Simulation summary

ordered In0.25Ga0.25Al0.5N (space group #156), (11-20) facet, 4.9 Å thick
functional: HSE06@PBE
calculated smallest valence-to-conduction band gap at the same k-point: 2.079 eV

Rb2PdC2 (space group P-3m1)
functional: DFT-r2SCAN
calculated smallest valence-to-conduction band gap at the same k-point: 1.672 eV
lab value: smallest direct gap = 2.77 eV (powder, diffuse reflectance)